Calculated properties

1. NbWGe2Si2 [C2/m]: PBEsol lowest Γ-point phonon frequency excluding acoustic modes (imaginary reported as negative) 156.5 cm-1, λep 0.230, mean free path le of conduction electrons at room temperature 11.66 nm
2. Ta₃Te₄ (tantalum telluride) [P6₃/m]: PET-MAD-S 1.6 (machine-learned potential) lowest Γ-point phonon frequency excluding acoustic modes (imaginary reported as negative) 48.57 cm-1
3. CsKBr2 [R-3m], at 3 GPa: HSE06 lowest Γ-point phonon frequency excluding acoustic modes (imaginary reported as negative) 76.09 cm-1
4. Zn₃Ca₂SSe₄ [R3m]: PBEsol lowest Γ-point phonon frequency excluding acoustic modes (imaginary reported as negative) -30.78 cm-1, average ε∞ 5.886, mean long-wavelength refractive index 2.426
5. Y₂ScInN₄ (yttrium scandium indium nitride) [Pmmm]: PET-MAD-S 1.6 (machine-learned potential) lowest Γ-point phonon frequency excluding acoustic modes (imaginary reported as negative) 83.35 cm-1
6. intermetallic LiRhIn₂ [Fm-3m]: vdW-DF lowest Γ-point phonon frequency excluding acoustic modes (imaginary reported as negative) 111.2 cm-1
7. BeCd₄S₅ (beryllium cadmium sulfide) [I-4], under 2 GPa pressure: r²SCAN lowest Γ-point phonon frequency excluding acoustic modes (imaginary reported as negative) 61.31 cm-1, average ε∞ 5.456, mean long-wavelength refractive index 2.336, birefringence Δn (ne − no) 0.010
8. TaPt2 [Immm], +3.6% shear strain between [100] and [010]: PBEsol lowest Γ-point phonon frequency excluding acoustic modes (imaginary reported as negative) 104.0 cm-1
9. Fe2Ga2Ge [P-3m1]: r²SCAN (remark: not the ground state) lowest Γ-point phonon frequency excluding acoustic modes (imaginary reported as negative) 77.38 cm-1
10. Mg₅S₃SeTe [Imm2], under 2 GPa pressure: r²SCAN lowest Γ-point phonon frequency excluding acoustic modes (imaginary reported as negative) 47.69 cm-1, average ε∞ 4.190, mean long-wavelength refractive index 2.047
11. InVO4 [Cmcm], +1.6% uniaxial strain along [100]: r²SCAN lowest Γ-point phonon frequency excluding acoustic modes (imaginary reported as negative) 107.4 cm-1, average ε∞ 3.880, mean long-wavelength refractive index 1.970
12. intermetallic HfAuAl [P-6m2]: HSE06 lowest Γ-point phonon frequency excluding acoustic modes (imaginary reported as negative) 79.50 cm-1
13. intermetallic ZnSm₂Y [P4mm]: PBEsol lowest Γ-point phonon frequency excluding acoustic modes (imaginary reported as negative) 64.90 cm-1
14. SnFe3Ge2 [P6/mmm], -0.5% uniaxial strain along [11-20]: r²SCAN lowest Γ-point phonon frequency excluding acoustic modes (imaginary reported as negative) 68.12 cm-1
15. R-31 [P2₁], under 2 GPa pressure: r2SCAN+D3(BJ) lowest Γ-point phonon frequency excluding acoustic modes (imaginary reported as negative) 85.34 cm-1
16. intermetallic CoMoCu [P4/nmm], in the TiMoCu lattice: HSE06 lowest Γ-point phonon frequency excluding acoustic modes (imaginary reported as negative) -160.7 cm-1
17. Sn₂Cd₂AsSb₃ [C2], under uniaxial strain of +1.5% in the [100] direction: PBEsol lowest Γ-point phonon frequency excluding acoustic modes (imaginary reported as negative) 33.39 cm-1
18. intermetallic LaAgNiZn [R3m]: PBEsol lowest Γ-point phonon frequency excluding acoustic modes (imaginary reported as negative) 92.27 cm-1
19. intermetallic Ba₂NaIn [Fm-3m]: HSE06 lowest Γ-point phonon frequency excluding acoustic modes (imaginary reported as negative) 34.11 cm-1
20. intermetallic HfTiIn [P4/nmm], in the HfZrIn lattice: r²SCAN lowest Γ-point phonon frequency excluding acoustic modes (imaginary reported as negative) 69.33 cm-1
21. intermetallic SrCo₂In₂ [I4/mmm]: PBEsol lowest Γ-point phonon frequency excluding acoustic modes (imaginary reported as negative) 106.3 cm-1
22. Y₂LuAlO₆ (yttrium lutetium aluminum oxide) [R-3], biaxially strained by +2% in the (10-10) plane, cell otherwise fixed: PBEsol lowest Γ-point phonon frequency excluding acoustic modes (imaginary reported as negative) 130.5 cm-1, average ε∞ 4.269, mean long-wavelength refractive index 2.066
23. intermetallic BaCa₂Al [P4/mmm]: MACE-MPA-0 (machine-learned potential) lowest Γ-point phonon frequency excluding acoustic modes (imaginary reported as negative) 56.64 cm-1
24. AlInPAs [R3m], (0001)-plane biaxial strain: +0.5%: PBEsol lowest Γ-point phonon frequency excluding acoustic modes (imaginary reported as negative) 60.29 cm-1, directionally averaged lattice thermal conductivity κL at room temperature 31.24 W/(m·K), κL (⊥ c, 300 K) 33.68 W/(m·K), lattice thermal conductivity parallel to c (300 K) 26.36 W/(m·K), κl,avg (300 K, no isotope scattering) 31.33 W/(m·K)
25. ZnAuCuGeS₄ [I-4]: PBEsol lowest Γ-point phonon frequency excluding acoustic modes (imaginary reported as negative) 25.18 cm-1
26. cassiterite (stannic oxide), (100)-plane biaxial strain: +1.5%: r²SCAN lowest Γ-point phonon frequency excluding acoustic modes (imaginary reported as negative) 129.5 cm-1, directionally averaged lattice thermal conductivity κL at room temperature 41.53 W/(m·K), κL (⊥ c, 300 K) 36.11 W/(m·K), lattice thermal conductivity parallel to c (300 K) 52.38 W/(m·K), κl,avg (300 K, no isotope scattering) 43.66 W/(m·K); vs measured: unstrained SnO2 (P42/mnm): thermal conductivity = 30.3 W/(m K) (ceramic, 311 K, 98% SnO2, bulk density 6.62 g/cm3), thermal conductivity = 98 W/(m K) (along c, 300 K); unstrained SnO2 (rutile, P42/mnm): thermal conductivity = 55 W/(m K) (in the basal plane)
27. MgHg₂BeTe₄ (magnesium mercury beryllium telluride) [P-4m2]: PET-OMat-S (machine-learned potential) lowest Γ-point phonon frequency excluding acoustic modes (imaginary reported as negative) 26.79 cm-1
28. ZrNbS₃Te [P3m1]: r2SCAN+D3(BJ) lowest Γ-point phonon frequency excluding acoustic modes (imaginary reported as negative) 28.86 cm-1
29. intermetallic BaAuSn [P6₃/mmc], biaxially strained by +1.5% in the (11-20) plane, cell otherwise fixed: r²SCAN lowest Γ-point phonon frequency excluding acoustic modes (imaginary reported as negative) 36.75 cm-1
30. ScCa2BiO6 [R3], +3.38% shear strain between [0001] and [11-20]: r²SCAN lowest Γ-point phonon frequency excluding acoustic modes (imaginary reported as negative) 169.2 cm-1, average ε∞ 4.401, mean long-wavelength refractive index 2.098
31. cadmium aluminate [Pnma]: r²SCAN lowest Γ-point phonon frequency excluding acoustic modes (imaginary reported as negative) 78.30 cm-1, average ε∞ 3.719, mean long-wavelength refractive index 1.929
32. CaF2-type nickel disilicide, biaxially strained by +2.25% in the (110) plane, cell otherwise fixed: HISS lowest Γ-point phonon frequency excluding acoustic modes (imaginary reported as negative) 286.4 cm-1